{"formula": "Bi5 Cs1 Ti3", "sg": "P6/mmm, no. 191", "xc": "PBE+D3", "average volume per atom [Å3/atom]": 29}
{"formula": "Ag2 Sc1", "sg": "I4/mmm, no. 139", "xc": "BEEF-vdW, with its ensemble's spread", "E_f [eV atom⁻¹]": -0.3}
{"formula": "Ba3 Ho2 P4 S16", "sg": "Pbcn, no. 60", "xc": "MS2", "E_f [eV atom⁻¹]": -1.3}
{"formula": "rubidium metaborate", "sg": "R3̄c, no. 167", "xc": "LAK", "theoretical minimum vertical gap between the valence and conduction bands [eV]": 4.33}
{"formula": "rock-salt EuS", "sg": "Fm-3m", "xc": "r²SCAN+D3", "magnetic moment [Bohr magnetons per atom]": 3.5, "observed": "saturation moment per atom = 3.44 μB (rock-salt)"}
{"formula": "tetragonal CsAuI3 perovskite", "sg": "I4/mmm", "xc": "rVV10", "lattice parameter a [Å]": 8.321, "c [Å]": 12.061, "observed": "a = 8.285, c = 12.085 Å (tetragonal distorted perovskite, single crystal, 298 K, single-crystal X-ray diffraction)"}
{"formula": "rhombohedral praseodymium aluminate", "xc": "LDA", "static dielectric constant ε0": 23, "observed": "static permittivity = 23.2 (ceramic, at 10 GHz)"}
{"formula": "cubic thallium iodide", "xc": "BLYP", "remark": "negative for an imaginary frequency, so the structure is unstable in this method; without LO-TO splitting", "maximum zone-center phonon frequency (no LO-TO splitting) [cm^-1]": -26, "observed": "zone-centre TO phonon = 53 cm⁻¹ (CsCl type, infrared absorption)"}
{"formula": "cubic Laves phase NbCr₂", "xc": "r²SCAN0", "E_f [eV atom⁻¹]": 0.8, "observed": "formation enthalpy = -20.9 kJ/mol, or -0.0722 eV/atom"}
{"formula": "rock-salt yttrium monosulfide", "xc": "PBE+D3", "lattice parameter a [Å]": 5.467, "observed": "a = 5.466 Å"}
{"formula": "LiCAF (LiCAF)", "xc": "vdW-DF3-opt2", "elastic constant C33 [GPa]": 107, "elastic constant C44 [GPa]": 52.5, "elastic constant C66 [GPa]": 38.8}
{"formula": "hexagonal WC", "sg": "P-6m2", "xc": "LDA", "P-wave velocity [km/s]": 7.19, "transverse sound velocity vt [km/s]": 4.35, "Debye temperature θD [K]": 659, "observed": "longitudinal speed of sound = 6.89 km/s (ultrasonic), transverse speed of sound = 4.3 km/s (ceramic, hot-pressed, 2.8 wt% W2C, about 1% porosity), Debye temperature = 617 K (from elastic constants, per gram-atom of alloy)"}
{"formula": "uranium tetraboride", "sg": "P4/mbm, no. 127", "xc": "revPBE", "lattice parameter a [Å]": 7.066, "c [Å]": 3.976, "observed": "a = 7.075, c = 3.979 Å (UB4 type, X-ray diffraction)"}
{"formula": "defect chalcopyrite ZnGa2S4", "sg": "I-4", "xc": "rev-vdW-DF2", "E_f [eV atom⁻¹]": -0.8}
{"formula": "Cr2AlC MAX phase", "sg": "P63/mmc", "xc": "optB86b-vdW", "E_f [eV atom⁻¹]": -0.2}
{"formula": "cubic perovskite barium zirconate", "xc": "vdW-DF-cx", "E_f [eV atom⁻¹]": -3.5, "observed": "formation enthalpy = -1779.5 kJ/mol (298 K)"}